* MnMg₂PBr₃ (P3m1, #156): r2SCAN largest atomic magnetic moment 3.74 Bohr magnetons, net magnetization 0.00 T, min(E_non-FM) − EFM -424 meV per magnetic atom
* CrFe₂MgO₆ (Ima2, #46): r2SCAN largest atomic magnetic moment 3.77 Bohr magnetons, net magnetization 0.00 T, min(E_non-FM) − EFM -226 meV per magnetic atom
* NiBaNa₂O₄ (I4̄2m, #121): r²SCAN+U largest atomic magnetic moment 1.31 Bohr magnetons, net magnetization 0.00 T, min(E_non-FM) − EFM -1 meV per magnetic atom
* Fe₅NaO₈ (R3m, #160): r²SCAN+U largest atomic magnetic moment 3.94 Bohr magnetons, net magnetization 0.76 T, min(E_non-FM) − EFM -183 meV per magnetic atom
* Sc2ZrAl (I4/mmm): r2SCAN largest atomic magnetic moment 0.47 Bohr magnetons, net magnetization 0.00 T, spin polarization ratio at the Fermi energy (absolute value) 0.0 %, min(E_non-FM) − EFM -6.4 meV per magnetic atom
* Pt₂Gd (Imma, #74): r2SCAN largest atomic magnetic moment 7.04 Bohr magnetons, net magnetization 1.35 T, spin polarization ratio at the Fermi energy (absolute value) 10 %, min(E_non-FM) − EFM 3 meV per magnetic atom [lab value: Pt2Gd (Fd-3m): net moment = 2.33 μB/atom (roughly, by magnetic measurements)]
* potassium tetrafluorocuprate(II) (K₂CuF₄) (Cmce, #64): PBE largest atomic magnetic moment 0.71 Bohr magnetons, net magnetization 0.10 T, min(E_non-FM) − EFM 0.0 meV per magnetic atom
* VCrSiN₄ (Imma, #74): r2SCAN largest atomic magnetic moment 2.00 Bohr magnetons, net magnetization 0.00 T, spin polarization ratio at the Fermi energy (absolute value) 0.0 %, min(E_non-FM) − EFM -64 meV per magnetic atom
* MgCo2Sn (Fm-3m): r2SCAN largest atomic magnetic moment 1.21 Bohr magnetons, net magnetization 0.00 T, spin polarization ratio at the Fermi energy (absolute value) 0.0 %, min(E_non-FM) − EFM -73 meV per magnetic atom
* Cd₅Pt₂Gd (Immm, #71): r2SCAN (remark: the magnetic order is undecided) largest atomic magnetic moment 7.05 Bohr magnetons, net magnetization 0.00 T, spin polarization ratio at the Fermi energy (absolute value) 0.0 %, min(E_non-FM) − EFM -4 meV per magnetic atom
* Mn₂YGe₂ (I4/mmm, #139): PBEsol largest atomic magnetic moment 2.01 Bohr magnetons, net magnetization 0.00 T, spin polarization ratio at the Fermi energy (absolute value) 0.0 %, min(E_non-FM) − EFM -16 meV per magnetic atom [lab value: ordered moment = 2.95 μB (for Mn)]
* La2MgRhO6 (P21/c): r2SCAN (remark: the magnetic order is undecided) largest atomic magnetic moment 0.51 Bohr magnetons, net magnetization 0.09 T, min(E_non-FM) − EFM 3 meV per magnetic atom
* U2Ni21B6 (Fm-3m): r2SCAN (remark: the magnetic order is undecided) largest atomic magnetic moment 0.47 Bohr magnetons, net magnetization 0.03 T, spin polarization ratio at the Fermi energy (absolute value) 7 %
* K2MnCrS4 (I-4): PBE largest atomic magnetic moment 3.70 Bohr magnetons, net magnetization 0.00 T, min(E_non-FM) − EFM -3.5 meV per magnetic atom
* Mo₄K₂O₁₁ (R3̄c, #167): r2SCAN largest atomic magnetic moment 0.57 Bohr magnetons, net magnetization 0.00 T, spin polarization ratio at the Fermi energy (absolute value) 0.0 %, min(E_non-FM) − EFM -5 meV per magnetic atom
* BiMn₄KAs₂ (P4mm, #99): r²SCAN+rVV10 largest atomic magnetic moment 4.01 Bohr magnetons, net magnetization 0.00 T, min(E_non-FM) − EFM -332 meV per magnetic atom
* BeCuTl₂F₆ (C2/c, #15): r2SCAN largest atomic magnetic moment 0.77 Bohr magnetons, net magnetization 0.07 T, min(E_non-FM) − EFM 0.0 meV per magnetic atom
* NpGa2 (C2/m): r2SCAN largest atomic magnetic moment 3.83 Bohr magnetons, net magnetization 0.00 T, spin polarization ratio at the Fermi energy (absolute value) 0.0 %, min(E_non-FM) − EFM -15 meV per magnetic atom [lab value: NpGa2 (P6/mmm): ordered moment = 2.39 μB (for Np, Mössbauer spectroscopy and magnetization)]
* MnMg₂NCl₃ (P3m1, #156): r2SCAN largest atomic magnetic moment 3.54 Bohr magnetons, net magnetization 0.00 T
* VOF (P21/c): r²SCAN+rVV10 (remark: the magnetic order is undecided) largest atomic magnetic moment 1.52 Bohr magnetons, net magnetization 0.72 T, spin polarization ratio at the Fermi energy (absolute value) 100 %, min(E_non-FM) − EFM 4 meV per magnetic atom
* MoFeO₅ (P1̄, #2): r²SCAN+U largest atomic magnetic moment 3.80 Bohr magnetons, net magnetization 0.13 T
* Pt₂La₃Ge₅ (Cmcm, #63): r2SCAN (remark: the magnetic order is undecided) largest atomic magnetic moment 0.18 Bohr magnetons, net magnetization 0.00 T, spin polarization ratio at the Fermi energy (absolute value) 0.0 %, min(E_non-FM) − EFM -1 meV per magnetic atom
* MnNiF₆ (R3̄, #148): r²SCAN+U+rVV10 largest atomic magnetic moment 2.55 Bohr magnetons, net magnetization 0.66 T, min(E_non-FM) − EFM 3 meV per magnetic atom [lab value: saturation moment per atom = 0.569 μB (LiSbF6 type, 4.2 K, magnetization vs 1/H)]
* neodymium manganite (NdMnO₃) (Pnma, #62): r²SCAN+U (remark: 4f moments left out) largest atomic magnetic moment 3.36 Bohr magnetons, net magnetization 0.77 T, min(E_non-FM) − EFM 6 meV per magnetic atom [lab value: ordered moment = 3.22 μB (for Mn, 1.5 K, neutron powder diffraction)]
* MnNaH₃ (R3̄m, #166): r2SCAN largest atomic magnetic moment 3.37 Bohr magnetons, net magnetization 0.00 T, spin polarization ratio at the Fermi energy (absolute value) 0.0 %, min(E_non-FM) − EFM -20 meV per magnetic atom
* Ba2NiTcO6 (Fm-3m): r²SCAN+U largest atomic magnetic moment 1.73 Bohr magnetons, net magnetization 0.27 T, spin polarization ratio at the Fermi energy (absolute value) 100 %, min(E_non-FM) − EFM 13 meV per magnetic atom
* U₃B₂N₃ (Cmmm, #65): r2SCAN (remark: the magnetic order is undecided) largest atomic magnetic moment 1.71 Bohr magnetons, net magnetization 0.00 T, spin polarization ratio at the Fermi energy (absolute value) 0.0 %, min(E_non-FM) − EFM -2 meV per magnetic atom
* RhFeBaAs₂ (I4̄m2, #119): r2SCAN largest atomic magnetic moment 2.83 Bohr magnetons, net magnetization 0.00 T, spin polarization ratio at the Fermi energy (absolute value) 0.0 %, min(E_non-FM) − EFM -205 meV per magnetic atom
* Ni₂Cs₃O₄ (Cmcm, #63): r²SCAN+rVV10 (remark: the magnetic order is undecided) largest atomic magnetic moment 0.35 Bohr magnetons, net magnetization 0.07 T, spin polarization ratio at the Fermi energy (absolute value) 100 %, min(E_non-FM) − EFM 0.0 meV per magnetic atom
* MgCuLiF₆ (P3̄1c, #163): r2SCAN largest atomic magnetic moment 1.25 Bohr magnetons, net magnetization 0.00 T, min(E_non-FM) − EFM -6 meV per magnetic atom
* KMnO2 (C2/m): r2SCAN largest atomic magnetic moment 3.28 Bohr magnetons, net magnetization 0.86 T, spin polarization ratio at the Fermi energy (absolute value) 100 %
* CsCoMoCl6 (F-43m): r²SCAN+U largest atomic magnetic moment 2.70 Bohr magnetons, net magnetization 0.28 T, min(E_non-FM) − EFM 3 meV per magnetic atom